* SiGe7 (Amm2), neutral germanium vacancy (V_Ge) (site 2 of 5), 32-atom simulation cell: DFT-PBE mean outward shift of the defect site's first shell of neighbours -0.292 Å, largest shift of a host atom 0.483 Å
* β-TaNO (P2_1/c): DFT-PBE volume 10.7 Å³/atom; vs measured: volume = 10.76 Å³/atom (diffraction)
* SrPbF4 (R-3m), (11-20) surface, 4.2 Å film: DFT-PBE ionization energy 6.75 eV
* AlVO4 (I-4m2), (100) surface, 5.5 Å film: DFT-PBE mean distance to the nearest neighbour 1.773 Å, distance between the film's outermost nuclei 5.394 Å, shortest distance between two atoms 1.602 Å
* CdSnMoO6 (P312): PW91 calculated widest gap near the Fermi level 1.819 eV, calculated gap between filled and empty levels 1.819 eV
* CaN2 (I4/mmm), (100) surface, 7.1 Å film: DFT-r2SCAN work function 2.43 eV
* In4Ga4AsP7 (Pm): DFT-r2SCAN hole mass (harmonic mean over directions) 0.188 m_e, energy of mixing from InGaAs2 and InGaP2 in the Amm2 structure 0.761 meV/atom
* Bi2SbSe3 (P-3m1), germanium substitutional on antimony (Ge_Sb), 1 out of 4: DFT-r2SCAN substitution energy 0.04 eV
* awaruite (Ni3Fe), (111) facet, 6.0 Å slab: DFT-PBEsol mean distance to the nearest neighbour 2.436 Å, distance between the film's outermost nuclei 3.985 Å, shortest distance between two atoms 2.430 Å
* SnSi5GeC5 (Cm): DFT-PBE formation energy 0.27 eV/atom
* HfSSe (C2/m), nanosheet, 3-layer: r2SCAN+D3(BJ) ionization energy 6.08 eV
* SiGe (P-6m2), phosphorus substitutional on germanium (P_Ge), 4.17% P-doped: mBJ calculated widest gap near the Fermi level 0.816 eV, calculated gap between filled and empty levels 0.000 eV; vs measured: Si0.5Ge0.5 (alloy, amorphous): optical gap = 1.43 eV (film, hydrogenated a-Si,Ge:H, about 50 at.% Ge, magnetron sputtered, Tauc plot)